Computed values

RPBE run on Cd₈Zn₃HgS₂Se₁₀ in P1, no. 1, antimony dopant on a selenium site (Sb(Se)) (site 4 of 10), 1/10 substitution (remark: doubtful: it includes the strain energy of another functional's geometry) finished: substitution energy = 2.0 eV
PET-OMAD-S (machine-learned potential) run on Pd₃Cu in I4/mmm, no. 139, neutral palladium vacancy (V(Pd)) (site 2 of 2), 32-atom supercell, Cu-rich conditions finished: defect formation energy = 1.3 eV
DFT (PBE) run on NbC in I4/mmm, under +0.75% of biaxial strain in the (001) plane finished: lattice constant a = 3.189 Å, lattice constant c = 4.466 Å
HSE06 hybrid DFT run on TiPBr in P3m1, no. 156, sheet, 1L nanosheet finished: calculated smallest direct gap = 2.314 eV
PBE+D3(BJ) run on Hf2Zr2S5Se3 in Cm, sheet, 1 layer finished: mean electron mass = 0.37 electron masses
MACE-MPA-0 (machine-learned potential) run on Ti₄MoW₃C₄N₄ in P3m1, no. 156 finished: elastic constant C44 = 21.88 GPa, highest zone-centre vibration of the computed cell = 462.5 cm⁻¹, energy of mixing from TiWCN and TiMoCN in the P3m1 structure = 2.890 meV/atom, Poisson's ratio (Hill average) = 0.384
DFT (PBEsol) run on thortveitite-type Y₂Si₂O₇(110) surface, d_slab = 10.7 Å finished: electron affinity = 2.1 eV
rev-vdW-DF2 run on Ga(0001) surface in R3̄m, no. 166, d_slab = 18.4 Å finished: work function = 4.5 eV [experiment: Ga (Cmce): work function 4.2 eV (metallic)]
PBEsol+D3(BJ) run on LiZnSb in F4̄3m, no. 216 finished: volume = 20 Å³ per atom
vdW-DF2 run on Hf₂ZrBC₂ in P3m1, no. 156, tantalum dopant on a zirconium site (Ta(Zr)), 1/4 substitution (remark: doubtful: it includes the strain energy of another functional's geometry) finished: substitution energy = -0.1 eV
DFT (PBEsol) run on FeNiB in Ima2, (010) surface, 7.5 Å film finished: density of states within about 0.2 eV of the Fermi level = 0.765 states/eV per atom, spin polarisation near the Fermi level = -55.97 %, largest spin moment on one atom = 2.480 μB
r2SCAN+D3(BJ) run on ZrSeTe in P3m1, no. 156, sheet, 5 ML finished: cleavage energy = 0.4 J/m²
r2SCAN+D3(BJ) run on Ta₂WMoS₈ in Pmm2, no. 25, chlorine dopant on a sulfur site (Cl(S)) (next to 1 Mo and 2 Ta), 6.25% Cl-doped finished: lattice constant a = 3.247 Å, lattice constant b = 12.24 Å, lattice constant c = 5.637 Å, mean distance from the doped site to its 3 nearest neighbours = 2.509 Å, change in volume per atom = -0.188 %
DFT (PBE) run on Si₃H, sheet, bromine replacing the outermost hydrogen finished: mean distance to the nearest neighbour = 2.308 Å, height between the outermost atoms = 11.57 Å, distance from a replaced site to the nearest atom of the rest of the film = 2.249 Å
PW91 run on ScAl₂GaO₆ in R3, no. 146 (remark: doubtful: it includes the strain energy of another functional's geometry) finished: energy of formation = -2.8 eV per atom
DFT (PBE) run on chalcopyrite-type LiPN₂ finished: volume = 9 Å³ per atom [experiment: volume 9.31 Å³/atom (diffraction)]
DFT (PBEsol) run on ZrTi₃N₄ in C2/m, no. 12 finished: density of states within about 0.2 eV of the Fermi level = 0.400 states/eV per atom
SevenNet-0 (machine-learned potential) run on Pb3S2Se in P-3m1, neutral O interstitial, 36-atom cell, from the pure elements finished: defect formation energy = -0.6 eV
PBE+D3(BJ) run on WS₃ in P4/ncc, no. 130, sheet, 3 ML finished: ionization potential = 5.8 eV
DFT (PBEsol) run on NaBiS₂(112̄0) surface in R3̄m, no. 166, d_slab = 8.0 Å finished: electron affinity = 3.0 eV
non-SCC DFTB+LJ (tight binding) run on 3R-MoS2 in R3m, sheet, 3 layers finished: calculated band gap = 1.7 eV
HSE06 hybrid DFT run on LiSbO₃(112̄0) surface in R3̄, no. 148, d_slab = 10.4 Å finished: ionization potential = 8.5 eV
DFT (PBE) run on YAl₂Ge₂ in P3̄m1, no. 164, bismuth dopant on a germanium site (Bi(Ge)), 1/12 substitution finished: substitution energy = 1.2 eV
r2SCAN0 run on LiNO2 in Imm2 finished: calculated band gap = 5.0 eV
DFT (PBEsol) run on Zn₂GeO₄ in I4̄2d, no. 122, neutral germanium vacancy (V(Ge)), 28-atom supercell, elemental reference states finished: defect formation energy = 11.2 eV
DFT (PBE) run on fluorite-type CoSi2 in Fm-3m, (110) surface, 3.8 Å film finished: density of states within about 0.2 eV of the Fermi level = 0.625 states/eV per atom
DFT (PBEsol) run on Hf₂SSe₃ in P3m1, no. 156 finished: calculated widest gap near the Fermi level = 0.491 eV, calculated gap between filled and empty levels = 0.491 eV [experiment: Hf2SSe3 (alloy, P-3m1): band gap 1.35 eV (300 K, optical absorption edge)]
HSE06@PBE run on zinc-blende CdSe in F-43m, neutral O interstitial, 32-atom cell finished: calculated widest gap near the Fermi level = 1.227 eV, calculated gap between filled and empty levels = 1.227 eV [experiment: undoped CdSe (sphalerite, F-43m): band gap 1.7 eV (300 K, direct)]
PET-MAD-S 1.6 (machine-learned potential) run on HfTi3 in Imm2, (100) surface, 9.0 Å film finished: surface energy = 2.1 J/m²
DFT (PBE) run on FeCoNi in I4mm, no. 107 finished: density of states within about 0.2 eV of the Fermi level = 1.087 states/eV per atom, mean Fermi velocity = 2.658 10⁵ m/s, spin polarisation near the Fermi level = -71.36 %, largest spin moment on one atom = 2.689 μB, shear modulus (Hill average) = 60.88 GPa, Young's modulus (Hill average) = 164.5 GPa [experiment: FeCoNi (alloy, Fm-3m): Young's modulus 174 GPa (isotropic average from single-crystal sound velocities); FeCoNi (fcc, Fm-3m): shear modulus 62.1 GPa]
PBE+D3(BJ) run on WMoO2S2 in P-6m2, F substituting for S, 1 in 8 (remark: doubtful: the average over energy may be far from the value at the Fermi level itself, and can even change the other way) finished: density of states within about 0.4 eV of the Fermi level = 0.155 states/eV per atom
r2SCAN+D3(BJ) run on GaS in P6₃mc, no. 186, sheet, 1L nanosheet finished: electron affinity = 3.7 eV